{"formula": "pyrite-type PtAs2", "xc": "r2SCAN", "shear modulus (VRH average) [GPa]": 98.59, "E_Hill [GPa]": 243.7, "C11 [GPa]": 333.6, "C12 [GPa]": 64.01, "C44 [GPa]": 79.83}
{"formula": "Li2SO4", "sg": "Cmcm", "xc": "PBEsol", "enthalpy of formation [eV per atom]": -1.98, "measured": "Li2SO4 (P21/c): formation enthalpy = -1436.4 kJ/mol, or -2.1268 eV/atom (298.15 K, solution calorimetry)"}
{"formula": "Pb2Bi2Te5", "sg": "R3m", "xc": "PBEsol0", "remark": "doubtful: the step to a band edge, which was taken from another method's bands, may not hold here", "calculated E_g^dir [eV]": 0.622}
{"formula": "TaRuN2", "sg": "P3m1", "xc": "LDA", "DOS near E_F (about ±0.2 eV) [states/eV per atom]": 0.371, "average v_F [10⁵ m/s]": 5.546}
{"formula": "ThNi4Al8", "sg": "I4/mmm", "xc": "PBEsol", "enthalpy of formation [eV per atom]": -0.56}
{"formula": "In5GaAs6", "sg": "Pm", "case": "+1.5% biaxial strain in the (010) plane", "xc": "PBEsol", "calculated band gap [eV]": 0.00}
{"formula": "Sn7Si5", "sg": "P3m1", "case": "under uniaxial strain of +2.4% in the [11-20] direction", "xc": "rVV10", "remark": "doubtful: the k-mesh, or the interpolation on it, may be too coarse", "DOS near E_F (about ±0.4 eV) [states/eV per atom]": 0.195}
{"formula": "BiSb3SeTe5", "sg": "R3m", "xc": "PBE+D3(BJ)", "enthalpy of formation [eV per atom]": -0.17}
{"formula": "La2Ni5Cu5", "sg": "Amm2", "case": "(001) biaxial strain, ε = -4.5%", "xc": "PBE", "volume [Å^3/atom]": 14.4}
{"formula": "dhcp Au", "xc": "LDA", "volume [Å^3/atom]": 16.8, "measured": "Au (Fm-3m): volume = 16.88 Å³/atom (293 K, diffraction)"}
{"formula": "PdCoNi2", "sg": "P-6m2", "xc": "PBEsol", "DOS near E_F (about ±0.2 eV) [states/eV per atom]": 1.252, "average v_F [10⁵ m/s]": 2.738, "degree of spin polarisation around E_F [%]": -70.98, "max. atomic spin moment m_s [μ_B]": 1.776, "direction-averaged Drude plasma frequency [eV]": 6.124, "intraband plasma frequency ω_p (E ∥ ab) [eV]": 6.555}
{"formula": "zinc blende SnC", "xc": "WC", "calculated band gap [eV]": 0.85}
{"formula": "CaSrTi2O6", "sg": "P4mm", "case": "+3% biaxial strain in the (001) plane", "xc": "MACE-MPA-0 (machine-learned potential)", "volume [Å^3/atom]": 12.5}
{"formula": "Ga3Al3NAs5", "sg": "Pm", "case": "under uniaxial strain of -2.4% in the [001] direction", "xc": "PBEsol", "unit-cell edge length a [Å]": 5.461, "unit-cell edge length b [Å]": 3.849, "c lattice constant [Å]": 11.45, "ρ [g/cm3]": 4.686, "average nearest-neighbour interatomic distance [Å]": 2.262, "minimum first-shell coordination distance d_min of Al [Å]": 1.917}
{"formula": "CaCu5-type YCo5", "case": "(10-10) biaxial strain, ε = -1%", "xc": "MACE-MPA-0 (machine-learned potential)", "elastic strain energy [meV/atom]": 1.953, "avg. in-plane stress (+ = tension) [GPa]": -2.271}
{"formula": "Zr4SeTe7", "sg": "P3m1", "case": "fixed Mo4SeTe7 cell", "xc": "HSE06", "calculated band gap [eV]": 0.00}
{"formula": "HfTi3Si2Ge2", "sg": "Pm", "case": "6 GPa", "xc": "vdW-DF-cx", "DOS near E_F (about ±0.2 eV) [states/eV per atom]": 0.271}
{"formula": "Sc3NiBC3", "sg": "Cm", "xc": "PBE", "DOS near E_F (about ±0.2 eV) [states/eV per atom]": 0.392}
{"formula": "GeSi2C2Sn", "sg": "Cm", "case": "(100) biaxial strain, ε = +1.5%", "xc": "PBEsol", "DOS near E_F (about ±0.2 eV) [states/eV per atom]": 0.111, "elastic strain energy [meV/atom]": 5.682, "avg. in-plane stress (+ = tension) [GPa]": 3.992}
{"formula": "MgCdZn2O4", "sg": "Pm", "xc": "PBEsol", "remark": "without LO-TO splitting", "ω_max(Γ) [cm-1]": 546}
{"formula": "Sr3Nb2ZrO9", "sg": "P-3m1", "xc": "SevenNet-l3i5 (machine-learned potential)", "C44 [GPa]": 87.01}
{"formula": "InGa3Se4", "sg": "P3m1", "case": "(0001) biaxial strain, ε = -1%", "xc": "HSE06@PBE", "calculated E_g^dir [eV]": 1.472}
{"formula": "Cd2SSe", "sg": "P3m1", "xc": "PBE", "harmonic average of the effective mass of holes over crystal directions [m_0]": 0.246}
{"formula": "Co4GeSi3", "sg": "P21", "case": "under uniaxial strain of +3.6% in the [010] direction, other dimensions fixed", "xc": "r2SCAN+rVV10", "DOS near E_F (about ±0.4 eV) [states/eV per atom]": 0.497}
{"formula": "Ta4NbC5", "sg": "R-3m", "xc": "SevenNet-0 (machine-learned potential)", "shear modulus (VRH average) [GPa]": 129.0, "E_Hill [GPa]": 339.7, "C11 [GPa]": 471.3, "C12 [GPa]": 206.6, "C13 [GPa]": 249.4, "C33 [GPa]": 426.0}
{"formula": "PdNiSi", "sg": "Amm2", "xc": "PBEsol", "volume [Å^3/atom]": 12.5}
{"formula": "GeSi14C", "sg": "P3m1", "case": "under uniaxial strain of -0.8% in the [11-20] direction", "xc": "PBEsol", "unit-cell edge length a [Å]": 3.750, "c lattice constant [Å]": 24.93, "ρ [g/cm3]": 2.628, "average nearest-neighbour interatomic distance [Å]": 2.263, "minimum first-shell coordination distance d_min of Si [Å]": 1.927, "longest Si bond length in the first coordination shell [Å]": 2.393}
{"formula": "Si5C3Ge2", "sg": "R3m", "case": "(0001) biaxial strain, ε = -0.5%", "xc": "PET-MAD-S 1.6 (machine-learned potential)", "volume [Å^3/atom]": 13.8}
{"formula": "HfTiZr2O8", "sg": "P-42m", "case": "under uniaxial strain of -1.5% in the [001] direction", "xc": "r2SCAN", "remark": "doubtful", "harmonic average of the effective mass of holes over crystal directions [m_0]": 2.453}
{"formula": "YScGa4N6", "sg": "Cm", "case": "(100) biaxial strain, ε = +1.6%", "xc": "LDA", "calculated band gap [eV]": 2.53}
{"formula": "SnSi7C8", "sg": "P3m1", "case": "-2.4% biaxial strain in the (0001) plane", "xc": "GFN1-xTB (tight binding)", "volume [Å^3/atom]": 11.1}
{"formula": "MnVC2", "sg": "P-6m2", "case": "under uniaxial strain of -2% in the [0001] direction", "xc": "PBEsol", "average lateral strain [%]": 0.566}